Calculated properties

| compound | space group | system | functional | remark | result | experiment |
|---|---|---|---|---|---|---|
| tetragonal Cd4O3S | I-42m, no. 121 | pressurized to 12 GPa | BEEF-vdW | - | V/N 15 Å^3/atom | - |
| trigonal GaIn2Sb3 | P3m1, no. 156 | - | DFT (PBEsol) | - | density of states N(E) averaged over approximately EF ± 0.2 eV 0.043 states/eV per atom; Voigt–Reuss–Hill shear modulus 22.70 GPa; Young's modulus E in the Hill approximation 58.31 GPa; single-crystal elastic constant C11 78.26 GPa; single-crystal elastic constant C12 29.57 GPa; single-crystal elastic constant C13 25.78 GPa | - |
| monoclinic GeSe4Sn | C2, no. 5 | - | MACE-MPA-0 (machine-learned potential) | - | excess enthalpy over a mechanical mixture of I-42d GeSe2 and I-42d SnSe2 -1.529 meV/atom | - |
| trigonal CSi3 | P31m, no. 157 | - | DFT (PBEsol) | - | bulk modulus 137 GPa | - |
| rhombohedral GeS2Sb2Te2 | R3m, no. 160 | - | r2SCAN+rVV10 | - | lowest optical phonon frequency at Γ (imaginary shown as negative) 26.29 cm^-1 | - |
| trigonal Ga3PSb2 | P3m1, no. 156 | pressurized to 1 GPa | DFT (PBEsol) | - | density of states N(E) averaged over approximately EF ± 0.2 eV 0.047 states/eV per atom | - |
| fcc Au | - | under biaxial strain of +3% in the (111) plane | EAM (force field) | - | E_strained − E_unstrained 15.13 meV/atom; direction-averaged in-plane stress σip (positive for tension) 4.375 GPa | - |
| B-O5V2 | C2/c, no. 15 | under biaxial strain of +3% in the (010) plane | r2SCAN meta-GGA | - | longest O–X distance (X = first-shell neighbor) 1.807 Å; out-of-plane strain normal to (010) -2.169 % | - |
| ScPtPdZn | I-4m2 | - | HSE06 hybrid DFT | - | density of states N(E) averaged over approximately EF ± 0.2 eV 0.277 states/eV per atom; avg. Fermi velocity vF 7.670 10⁵ m/s | - |
| trigonal BaH2In2 | P-3m1, no. 164 | - | HSEsol | - | theoretical electronic band gap 0.0 eV | - |
| rhombohedral CaIn2O6Ti | R3, no. 146 | pressurized to 9 GPa | HSE06+BSE | - | energy of the first bright exciton 4.122 eV; refractive index at λ = 589 nm from the Bethe–Salpeter equation 2.239 | - |
| cubic AlPtV | F-43m, no. 216 | - | r2SCAN meta-GGA | - | lowest optical phonon frequency at Γ (imaginary shown as negative) 229.9 cm^-1 | - |
| rhombohedral perovskite AlLaO3 | - | under uniaxial strain of +1% in the [11-20] direction | r2SCAN meta-GGA | - | cell length a 5.359 Å; lattice parameter c 13.10 Å; D_calc 6.497 g/cm³; mean nearest-neighbour (NN) spacing 2.022 Å; d_min(O–first shell) 1.897 Å; longest O–X distance (X = first-shell neighbor) 1.910 Å | unstrained AlLaO3 (perovskite, R-3c): density = 6.532 g/cm³ (from unit-cell volume); unstrained AlLaO3 (pseudocubic, R-3c): a = 3.788 Å (single crystal, pseudocubic cell) |
| rutile O2Ta | P42/mnm, no. 136 | - | rSCAN | - | density of states N(E) averaged over approximately EF ± 0.2 eV 0.406 states/eV per atom | - |
| pyrochlore Lu2O7V2 | Fd-3m, no. 227 | - | DFT (PBEsol) | without LO-TO splitting | highest-frequency Γ mode without LO–TO splitting 651 cm^-1 | - |
| AlLaPtAu | R3m | - | PET-MAD-S 1.6 (machine-learned potential) | - | single-crystal elastic constant C44 32.15 GPa; νH 0.330; speed of sound (longitudinal, polycrystalline) 3.621 km/s; transverse elastic wave velocity in the polycrystal 1.824 km/s; θD^el 218.6 K | - |
| tetragonal Bi4GaIn3 | P-4m2, no. 115 | - | r2SCAN meta-GGA | - | ΔEf -0.1 eV/atom | - |
| hexagonal AsCaCdH | P63mc, no. 186 | in the CaCdPH lattice | PBEsol+D3(BJ)-ATM | without LO-TO splitting | highest-frequency Γ mode without LO–TO splitting 1424 cm^-1 | - |
| hexagonal GeLiSb | P63mc, no. 186 | - | HSE06 hybrid DFT | - | ΔEf -0.2 eV/atom | - |
| AgMgBi | C2/m | - | DFT (PBEsol) | - | density of states N(E) averaged over approximately EF ± 0.2 eV 0.180 states/eV per atom; Voigt–Reuss–Hill shear modulus 15.54 GPa; Young's modulus E in the Hill approximation 42.15 GPa; νH 0.356; speed of sound (longitudinal, polycrystalline) 2.962 km/s; transverse elastic wave velocity in the polycrystal 1.399 km/s | - |
| orthorhombic As2OS2 | Cmc21, no. 36 | - | r2SCAN+D3(BJ) | - | V/N 20 Å^3/atom | - |
| Rb2SeCl6 | Fm-3m | - | r2SCAN meta-GGA | - | cell length a 10.08 Å; D_calc 3.001 g/cm³; mean nearest-neighbour (NN) spacing 2.673 Å | a = 9.98 Å (K2PtCl6 type), density = 3.07 g/cm³ (cubic I1_1) |
| CaIrSn | P4/nmm | at 4.5 GPa | r2SCAN+SOC | - | V/N 22 Å^3/atom | - |
| tetragonal As2Ga4NSb | I-4, no. 82 | - | r2SCAN meta-GGA | - | lowest optical phonon frequency at Γ (imaginary shown as negative) 83.02 cm^-1 | - |
| trigonal Ru3SiZr2 | P-3m1, no. 164 | - | PET-OMAD-S (machine-learned potential) | - | V/N 15 Å^3/atom | - |
| HgBe4S5 | I-4m2 | - | DFT (PBEsol) | doubtful | hole effective mass (harmonic mean over directions) 0.610 m_e | - |
| Cs2KCo3Se6 | C2/m | - | PET-OMat-S (machine-learned potential) | - | Voigt–Reuss–Hill shear modulus 24.05 GPa; Young's modulus E in the Hill approximation 61.29 GPa; maximum phonon frequency at Γ (simulation cell) 249.4 cm^-1; excess enthalpy over a mechanical mixture of R-3m KCoSe2 and R-3m CsCoSe2 8.012 meV/atom; νH 0.274; speed of sound (longitudinal, polycrystalline) 3.710 km/s | - |
| tetragonal NiRuSc2 | P4/mmm, no. 123 | - | r2SCAN meta-GGA | without LO-TO splitting | highest-frequency Γ mode without LO–TO splitting 321 cm^-1 | - |
| trigonal BaGe2 | P-3m1, no. 164 | - | SevenNet-0 (machine-learned potential) | - | V/N 29 Å^3/atom | BaGe2 (I41/amd): volume = 27.76 Å³/atom (diffraction) |
| tetragonal CaPb2SnTe4 | P4/mmm, no. 123 | under biaxial strain of +1.2% in the (001) plane | DFT (PBEsol) | without LO-TO splitting | highest-frequency Γ mode without LO–TO splitting 149 cm^-1 | - |
| trigonal BaO18Si8Sr | P312, no. 149 | - | rigid-ion Morse (force field) | - | V/N 13 Å^3/atom | - |
| LaHf2Ga2 | I4/mmm | - | MS-PBEl | - | V/N 23 Å^3/atom | - |